First-principles data

compound  symmetry  case  method  remark  result  measured
tetragonal Ag₃Na₅O₄  I4/mmm  -  PBE  -  calculated widest gap near the Fermi level 0.400 eV; calculated gap between filled and empty levels 0.400 eV  -
monoclinic AlB₃N₂P₂  Cm  neutral vacancy on the phosphorus sublattice (VP) (3-fold site), 32-atom cell, from the pure elements  LDA  doubtful: it includes the strain energy of another functional's geometry  defect formation energy 2.13 eV  -
alpha-Ti (101̄0)  -  5.0 Å film  PBEsol  -  calculated band gap 0.00 eV  bulk Ti (P63/mmc): band gap = 0 eV (a metal, no gap)
tetragonal ordered Ga₀.₅Al₀.₅P₀.₂₅Sb₀.₇₅  P4̄m2  -  PBEsol  -  lattice constant a 4.224 Å; lattice constant c 11.96 Å  -
half-Heusler MgCuBi  -  bismuth-site tellurium (TeBi), 1 in 8  PBEsol  -  density of states within about 0.4 eV of the Fermi level 0.220 states/eV per atom  -
rhombohedral Zn₂PBr  R3m  nanosheet, 1 layer  PET-OMAD-S+D3(BJ) (machine-learned potential)  -  cleavage energy 0.44 J/m²  -
Ni2GaBi  Pmc21  (010) surface, 12.0 Å film  PBEsol  -  density of states within about 0.2 eV of the Fermi level 0.425 states/eV per atom  -
hexagonal Mo₃SnS₈  P6̄m2  neutral vacancy on the molybdenum sublattice (VMo) (site 1 of 2), 36-atom cell, from the pure elements  PET-OMAD-S (machine-learned potential)  doubtful: it includes the strain energy of another functional's geometry  defect formation energy 6.23 eV  -
tetragonal ordered Ta₀.₅Nb₀.₅Co₃  P4/mmm  cobalt-site copper (CuCo) (next to 8 Co and 4 Ta), 16.7% Cu  PBEsol  doubtful: the average over energy may be far from the value at the Fermi level itself, and can even change the other way  density of states within about 0.4 eV of the Fermi level 0.743 states/eV per atom  -
rhombohedral RuRh (112̄0)  R3̄m  4.0 Å film  PBEsol  -  mean distance to the nearest neighbour 2.494 Å; distance between the film's outermost nuclei 2.474 Å; shortest distance between two atoms 2.403 Å  -
trigonal ordered GaSe₀.₆₂₅S₀.₃₇₅  P3m1  -  r2SCAN+D3(BJ)  -  lattice constant a 3.689 Å; lattice constant c 31.81 Å  -
rhombohedral LiMgZnMn₃O₈  R3m  -  MACE-MPA-0 (machine-learned potential)  doubtful: the cell and its end members may not have kept one structure  energy of mixing from LiMg2Mn3O8 and LiZn2Mn3O8 in the R3m structure -15.48 meV/atom  -
monoclinic LuInGaAlO₆  Cm  -  SevenNet-0 (machine-learned potential)  doubtful: the cell and its end members may not have kept one structure  energy of mixing from In2GaAlO6 and Lu2GaAlO6 in the Cm structure -1.097 meV/atom  -
tetragonal TaZrN (100)  P4/nmm  7.7 Å film  PBEsol  -  density of states within about 0.2 eV of the Fermi level 0.838 states/eV per atom  -
NbMoS4  Cm  sheet, 1 layer  PBE+D3(BJ)  -  work function 6.00 eV  -
monoclinic In₂Ge₂O₇ (110)  -  5.2 Å film  PBE0@PBE  -  calculated smallest direct gap 4.241 eV  bulk In2Ge2O7 (C2/m): band gap = 4.43 eV